First-principles data

compound, symmetry, theory, remark, result, expt.
3R-AgO₂Rh, -, HSE, -, electronic permittivity 7.28; refractive index 2.70; birefringence 0.122; reflectance below the gap 0.211; electronic polarisability 8.24 Å³ per formula unit, -
BaCoO₅Sr₂, I4/mcm, r²SCAN+U and HSE06, -, electronic permittivity 4.29; ionic permittivity 13.8; refractive index 2.07; birefringence 0.143; reflectance below the gap 0.122; electronic polarisability 17.3 Å³ per formula unit, -
Mg6PdO8, Fm-3m, r²SCAN, -, electronic permittivity 3.61; ionic permittivity 5.17; refractive index 1.90; birefringence 0.000; reflectance below the gap 0.096; electronic polarisability 16.6 Å³ per formula unit, -
thallium dihydrogen phosphite, Pna2₁, HSE, -, electronic permittivity 2.90; refractive index 1.70; birefringence 0.024; reflectance below the gap 0.067; electronic polarisability 9.34 Å³ per formula unit, -
TlMnF₄·H₂O, C2/c, r²SCAN+U and HSE06, -, electronic permittivity 2.68; ionic permittivity 8.07; refractive index 1.64; birefringence 0.048; reflectance below the gap 0.058; electronic polarisability 9.74 Å³ per formula unit, -
Ca₂O₉SrTe₃, P2₁, HSE, -, electronic permittivity 3.09; refractive index 1.76; birefringence 0.064; reflectance below the gap 0.075; electronic polarisability 26.1 Å³ per formula unit, -
C₇H₃N₂NaO₆, P3₁21, HSE, -, electronic permittivity 2.70; refractive index 1.64; birefringence 0.027; reflectance below the gap 0.059; electronic polarisability 17.7 Å³ per formula unit, -
CaF₈HfLi₂, I4̄, r²SCAN, -, electronic permittivity 2.24; ionic permittivity 5.31; refractive index 1.50; birefringence 0.022; reflectance below the gap 0.039; electronic polarisability 9.48 Å³ per formula unit, -
Ga₃InSe₄, P6₃mc, r²SCAN and r²SCAN+rVV10, -, electronic permittivity 6.97; ionic permittivity 2.22; refractive index 2.64; birefringence 0.267; reflectance below the gap 0.203; electronic polarisability 32.7 Å³ per formula unit, -
CaO₆SiTe, P312, r²SCAN, -, electronic permittivity 3.22; ionic permittivity 5.65; refractive index 1.79; birefringence 0.155; reflectance below the gap 0.081; electronic polarisability 10.8 Å³ per formula unit, -
HfO₉Si₃Sr, P6̄c2, HSE, -, electronic permittivity 2.70; refractive index 1.64; birefringence 0.011; reflectance below the gap 0.059; electronic polarisability 16.4 Å³ per formula unit, -
AgCo(SeO4)2, C2/m, HSE, -, electronic permittivity 4.41; refractive index 2.10; birefringence 0.325; reflectance below the gap 0.126; electronic polarisability 20.2 Å³ per formula unit, -
Lu2TiO5, Pnma, r²SCAN, -, electronic permittivity 4.26; ionic permittivity 10.6; refractive index 2.06; birefringence 0.035; reflectance below the gap 0.120; electronic polarisability 12.7 Å³ per formula unit, -
MgMn2O8, P-3m1, r²SCAN and r²SCAN+rVV10, has imaginary modes, electronic permittivity 3.51; refractive index 1.87; birefringence 0.083; reflectance below the gap 0.093; electronic polarisability 15.6 Å³ per formula unit; highest polar longitudinal frequency 1065 cm-1, -
Ga₂Se₄Sn, Cccm, HSE, -, electronic permittivity 9.20; refractive index 3.03; birefringence 0.096; reflectance below the gap 0.254; electronic polarisability 31.0 Å³ per formula unit, -
W3MoSe8, P-6m2, HSE, -, electronic permittivity 11.6; refractive index 3.41; birefringence 1.305; reflectance below the gap 0.299; electronic polarisability 46.2 Å³ per formula unit, -
rhombohedral tricalcium silicate, -, HSE, -, electronic permittivity 2.90; refractive index 1.70; birefringence 0.003; reflectance below the gap 0.067; electronic polarisability 11.3 Å³ per formula unit, "refractive index 1.718 (hatrurite, at 589 nm, along c), size of the birefringence 0.006 (hatrurite, at 589 nm, approximate value, natural mineral)"
Ge₂Se₄Si, P2₁/c, r²SCAN and r²SCAN+rVV10, -, electronic permittivity 8.06; ionic permittivity 13.3; refractive index 2.84; birefringence 0.497; reflectance below the gap 0.229; electronic polarisability 30.2 Å³ per formula unit, -
alpha-PbO2-type manganese(II) fluoride, -, HSE, -, electronic permittivity 2.31; refractive index 1.52; birefringence 0.012; reflectance below the gap 0.042; electronic polarisability 2.80 Å³ per formula unit, "MnF2 (P42/mnm): size of the birefringence 0.029 (at 632 nm); MnF2 (rutile, P42/mnm): electronic permittivity 2.25 (single crystal, along c, infrared reflectivity), refractive index 1.476 (single crystal)"
InGa7N8, Cm, HSE, -, electronic permittivity 5.34; refractive index 2.31; birefringence 0.033; reflectance below the gap 0.157; electronic polarisability 26.8 Å³ per formula unit, -
Ba₃O₁₃V₄, C2/c, r²SCAN, -, electronic permittivity 3.32; ionic permittivity 6.40; refractive index 1.82; birefringence 0.054; reflectance below the gap 0.085; electronic polarisability 35.1 Å³ per formula unit, -
Ba₂O₈Se₃, P1̄, HSE, -, electronic permittivity 2.84; refractive index 1.69; birefringence 0.130; reflectance below the gap 0.065; electronic polarisability 22.7 Å³ per formula unit, -
BiMgVO5, P21/c, HSE, -, electronic permittivity 3.94; refractive index 1.99; birefringence 0.230; reflectance below the gap 0.109; electronic polarisability 13.2 Å³ per formula unit, -
CdMg₃O₄, Pmn2₁, r²SCAN, -, electronic permittivity 3.28; ionic permittivity 3.35; refractive index 1.81; birefringence 0.037; reflectance below the gap 0.083; electronic polarisability 10.5 Å³ per formula unit, -